At the DD-r2SCANH level, Cu₄Al₂InBS₈ (C2) (-1% isotropic strain within the (001) plane) shows a calculated band gap of 2.7 eV.

At the HSE06 level, TiMnSb (P4/nmm) (remark: doubtful: it includes the strain energy of another functional's geometry) shows an energy of formation of 0.2 eV per atom.

According to LDA, iodine (I4/mmm) has a volume of 36 Å³ per atom. When I (Cmce) is measured, the volume is 41.15 Å³/atom (100 K, diffraction).

According to PBEsol, InGaZnO4 (R3m) has an energy of formation of -1.7 eV per atom.

At the PBEsol level, InHgO (Cmme) shows a density of 9.279 g/cm³, a mean distance to the nearest neighbour of 2.297 Å, a lattice constant a of 6.854 Å, a lattice constant b of 10.29 Å, a lattice constant c of 3.365 Å and a mean distance from the Hg site to its 2 nearest neighbours of 2.145 Å.

At the r2SCAN level, Cd₃Mg₄SSe₆ (Cm) shows an energy of formation of -1.2 eV per atom.

At the PBEsol level, cerium monosilicide (Pnma) shows a longest distance from Ce to its first shell of neighbours of 3.163 Å.

According to evGW0@PBEsol, ordered PbSe₀.₅Te₀.₅ (Pmn2₁) has a calculated band gap of 0.8 eV. As measured, PbSe0.5Te0.5 (alloy, Fm-3m) has a band gap of 0.3 eV (300 K, optical gap).

At the r2SCAN level, L12 TiCo3 (Pm-3m) (+2.4% uniaxial strain along [111]) (remark: doubtful) shows a volume of 12 Å³ per atom. In experiments on unstrained TiCo3 (Pm-3m), the volume is 11.38 Å³/atom (diffraction).

According to PET-OMat-S+D3(BJ) (machine-learned potential), Zn₆S₅Te (C2) has an energy of formation of -0.8 eV per atom.

At the HSE06 level, CdSe (P42/mnm) shows a calculated smallest direct gap of 1.666 eV. When CdSe (P63mc) is measured, the band gap is 1.8 eV (295 K).

At the r2SCAN level, Rb₂PbGe₂Te₄ (C2/m) shows a mean distance from the Rb site to its 14 nearest neighbours of 4.035 Å.

According to MEAM (force field), Mn₅Ni (Amm2) (+3% [010] uniaxial strain) has an energy relative to the unstrained cell of 4.027 meV/atom and a uniaxial stress, positive in tension of 3.333 GPa.

At the LDA level, Y₃ZnGa₂ (I4/mmm) (56% unlike-species pairs, I4/mmm ordering) (remark: doubtful: it includes the strain energy of another functional's geometry) shows an energy of formation of -0.6 eV per atom.

At the evGW0@r2SCAN level, SrAg2SnS3Se (P1) shows a median energy of the optical transitions of 6.035 eV.

According to HSEsol, BaCaTi2O6 (Cm) has a calculated smallest direct gap of 3.785 eV.

At the PBEsol level, LiAgMoO₄ (I4̄) shows a static permittivity of 6.

At the SevenNet-l3i5 (machine-learned potential) level, Zr₂TiZn₃ (P4/mmm) (remark: doubtful: it relaxed to a cell whose proportions differ from the given one's by over 8%) shows a lowest optical phonon at the zone centre (negative if imaginary) of 95.14 cm⁻¹.

At the r2SCAN+D3(BJ) level, PdGeSe₄ (P2/m) (+2% isotropic strain within the (100) plane) shows a calculated band gap of 0.0 eV.

At the HSE06+D3 level, CIN (Pmmn) (at 1.5 GPa) shows a volume of 24 Å³ per atom.

At the rev-vdW-DF2 level, 3R graphite (carbon) (-1.2% [11̄00] uniaxial strain) shows a calculated band gap of 0.0 eV. When unstrained C (diamond, Fd-3m) is measured, the band gap is 5.4 eV (0 K).

At the optB88-vdW level, C₂H₆Br₅SeTa (Cmc2₁) (+1.6% isotropic strain within the (100) plane) shows a hole mass (harmonic mean over directions) of 2.694 m_e.

According to rVV10, C₁₆H₁₀ZnN₄O₂ (P1̄) (+1.2% [100] uniaxial strain) (remark: doubtful) has a hole mass (harmonic mean over directions) of 3.201 m_e.

At the PBEsol level, cubic LuCu₅ (at the lattice parameters of UCu₅) (remark: without LO-TO splitting) shows a top optical phonon of 324 cm⁻¹.

According to HSE12, Y₂PdMn₃Sn₄ (P4̄m2) has a volume of 24 Å³ per atom.

According to r2SCAN, strontium nitride iodide (R3̄m) has a volume of 27 Å³ per atom. In experiments on it, the volume is 26.69 Å³/atom (150 K, diffraction).

At the HSE12 level, CuAg₄ (Immm) shows a volume of 17 Å³ per atom.

According to HSE06, ScF3 (Pm-3m) has a calculated band gap of 8.8 eV.

According to MACE-MPA-0 (machine-learned potential), LaGaN₂ (P3₁21) has a volume of 15 Å³ per atom.

At the PBEsol+DMFT level, Mg₆Rh₂Pt (P3̄m1) (-2% isotropic strain within the (0001) plane) shows a largest lasting moment of a d shell in the paramagnet of 0.014 μB, a largest instantaneous moment of a d shell of 0.929 μB and a mass enhancement of the quasiparticles of 1.032.

At the HSE06 level, CoNiZrSi₂ (F222) shows a volume of 13 Å³ per atom.

At the HSE12 level, GdAgSe2 (I41md) shows a net moment of 1.8 μB per atom.